{"formula": "YPbPS", "sg": "P4/mmm", "xc": "DFT-LDA", "electronic density of states near the Fermi level (within about 0.4 eV) [states/eV per atom]": 0.101}
{"formula": "Cs2HfCl6", "sg": "Fm-3m", "case": "(111) surface, 17.8 Å film", "observed": "bulk Cs2HfCl6 (Fm-3m): optical gap 5.6 eV (powder, photoluminescence excitation maximum of the intrinsic 375 nm emission)", "xc": "HSE06@PBE", "calculated band gap Eg [eV]": 5.82}
{"formula": "Bi2GeTe4", "sg": "R3m, #160", "case": "freestanding sheet, 2L", "xc": "r²SCAN+rVV10", "remark": "doubtful: the k-points may have missed a band edge, or a crossing of bands", "ionization energy [eV]": 4.26}
{"formula": "PbTi3", "sg": "P6_3/mmc, #194", "case": "substitutional Mg on the Pb site (Mg_Pb), biaxial ε∥ = +1.2% on (0001), 16.7% Mg", "xc": "DFT-LDA", "electronic density of states near the Fermi level (within about 0.4 eV) [states/eV per atom]": 1.255}
{"formula": "LiMg2", "sg": "R32", "case": "(10-10) surface, 6.3 Å film", "xc": "DFT (PBE)", "electronic density of states near the Fermi level (within about 0.2 eV) [states/eV per atom]": 0.487}
{"formula": "(10-10) CoRh surface", "sg": "R-3m, #166", "case": "slab thickness = 3.8 Å", "xc": "DFT (PBEsol)", "remark": "doubtful: it includes the strain energy of another functional's geometry", "γ_surf [J m-2]": 2.89}
{"formula": "(100) Ga9Ta2Zr surface", "sg": "C2/m, #12", "case": "slab thickness = 6.9 Å", "xc": "DFT-LDA", "calculated band gap Eg [eV]": 0.00}
{"formula": "ThCo2Si2", "sg": "I4/mmm", "xc": "MACE-MPA-0 (machine-learned potential)", "isotropic shear modulus μ (Hill approximation) [GPa]": 81.08, "Hill Young's modulus EH [GPa]": 206.2, "elastic stiffness coefficient c11 [GPa]": 253.9, "elastic stiffness coefficient c12 [GPa]": 91.48, "elastic stiffness coefficient c13 [GPa]": 104.9, "elastic stiffness coefficient c33 [GPa]": 243.9}
{"formula": "MoS4Sn", "sg": "P-6m2, #187", "case": "substitutional Bi on the Sn site (Bi_Sn), 1 out of 4", "xc": "SevenNet-l3i5+D3(BJ) (machine-learned potential)", "energy of substitution [eV]": 1.23}
{"formula": "(11-20) AsIn3PSb surface", "sg": "P3m1, #156", "case": "slab thickness = 4.3 Å", "xc": "DFT (PBEsol)", "ionization energy [eV]": 5.09}
{"formula": "Al4GaP5", "sg": "I-4, #82", "xc": "SevenNet-l3i5+D3(BJ) (machine-learned potential)", "elastic Debye temperature θD [K]": 476.3}
{"formula": "CsKSnCl6", "sg": "F-43m", "xc": "DFT (PBEsol)", "formation energy per atom [eV atom⁻¹]": -1.55}